Simulation summary

With WC, we obtain for NaClF2 (C2/m) a calculated smallest valence-to-conduction band gap at the same k-point of 2.632 eV.
Calculations on ScGa₂AlN₄ (P3m1) (-1.5% (0001) biaxial strain) with SCAN yield a calculated smallest valence-to-conduction band gap at the same k-point of 2.919 eV.
Calculations on CO2 (Pnma) with M06-2X yield a calculated smallest valence-to-conduction band gap at the same k-point of 11.10 eV.
With PBEsol, we obtain for YAgS₂ (P2/m) a calculated smallest valence-to-conduction band gap at the same k-point of 1.957 eV.
When unstrained ZnSe (wurtzite, P63mc) is measured, the band gap is 2.83 eV (300 K). With PBE0, we obtain for wurtzite zinc selenide (uniaxial strain ε = +1% along [112̄0]) a calculated smallest valence-to-conduction band gap at the same k-point of 3.060 eV.
With LDA, we obtain for Cs₂PdC₂ (P3̄m1) a calculated smallest valence-to-conduction band gap at the same k-point of 1.688 eV.
With HSE06, we obtain for SnGeSi₄ (P3m1) (pressure: 1 GPa) a calculated smallest valence-to-conduction band gap at the same k-point of 0.939 eV.
Calculations on SnHfO₃ (R3m) with PBEsol yield a calculated smallest valence-to-conduction band gap at the same k-point of 2.617 eV.
As measured, In3AlP4 (alloy, P63mc) has a band gap of 2.05 eV (nanostructure, 300 K, cathodoluminescence). With HSE06, we obtain for In₃AlP₄ (Pmm2) (lattice parameters set to In₃AlAs₄ values) a calculated smallest valence-to-conduction band gap at the same k-point of 1.265 eV.
With LDA, we obtain for YPb2NbO6 (C2/m) a calculated smallest valence-to-conduction band gap at the same k-point of 2.022 eV.
Calculations on YScIn₂N₄ (R3̄m) with MVS yield a calculated smallest valence-to-conduction band gap at the same k-point of 2.929 eV.
Calculations on Rb2Na2ZrS3Se (P1) (on the lattice of Cs2Na2ZrS3Se) with DD-r²SCANH yield a calculated smallest valence-to-conduction band gap at the same k-point of 5.322 eV.
Calculations on Mg₄ZnS₅ (I4̄m2) (lattice parameters set to Mg₄ZnSe₅ values) with r²SCAN yield a calculated smallest valence-to-conduction band gap at the same k-point of 2.976 eV.
When unstrained SiO2 (P42/mnm) is measured, the optical gap is 8.75 eV (single crystal, 290 K, optical absorption threshold). Calculations on silica (Ibam) (under uniaxial strain of -3.6% in the [100] direction, other dimensions fixed) with HSE06 yield a calculated smallest valence-to-conduction band gap at the same k-point of 7.876 eV.
Calculations on scheelite-type zirconium germanate (+1.5% (001) biaxial strain) with DD-r²SCANH yield a calculated smallest valence-to-conduction band gap at the same k-point of 6.543 eV.
Calculations on RbS₃Br (R3m) with HSE06 yield a calculated smallest valence-to-conduction band gap at the same k-point of 2.865 eV.
With DD-RSH-CAM, we obtain for ScBiSb₂Se₂Te₄ (Pm) (+1.5% equibiaxial strain in (010), other strain components zero) a calculated smallest valence-to-conduction band gap at the same k-point of 1.154 eV.
Calculations on Sr2ThLi2Se5 (C2/m) with r²SCAN+SOC yield a calculated smallest valence-to-conduction band gap at the same k-point of 1.937 eV.
Calculations on Ga3AlPAs3 (Amm2) (-0.75% biaxial strain in the (001) plane) with HSE06 yield a calculated smallest valence-to-conduction band gap at the same k-point of 1.764 eV, a strain energy per atom of 1.024 meV per atom and an average in-plane stress (σ_xx + σ_yy)/2 (tensile > 0) of -0.991 GPa.
Calculations on KZnSO4F (C2/c) with HSE06 yield a calculated smallest valence-to-conduction band gap at the same k-point of 6.115 eV.
With HSE06, we obtain for magnesium boron nitride (P4/mmm) (uniaxial strain ε = -2.4% along [001]) a calculated smallest valence-to-conduction band gap at the same k-point of 1.156 eV.
When BiSeBr (Pnma) is measured, the smallest direct gap is 1.54 eV (film, room-temperature photoluminescence peak). Calculations on bismuth selenobromide (P2₁/m) (shear strain of +2.25% between the [010] and [100] directions) with HSE06+D3 yield a calculated smallest valence-to-conduction band gap at the same k-point of 2.340 eV, a strain energy per atom of 0.219 meV per atom and a tangential stress of 0.092 GPa.
Calculations on Li₅NCl₂ (R3̄m) with r²SCAN yield a calculated smallest valence-to-conduction band gap at the same k-point of 2.760 eV.
Calculations on MgCdSSe (P3m1) (-1.5% (0001) biaxial strain) with HSE06 yield a calculated smallest valence-to-conduction band gap at the same k-point of 2.339 eV.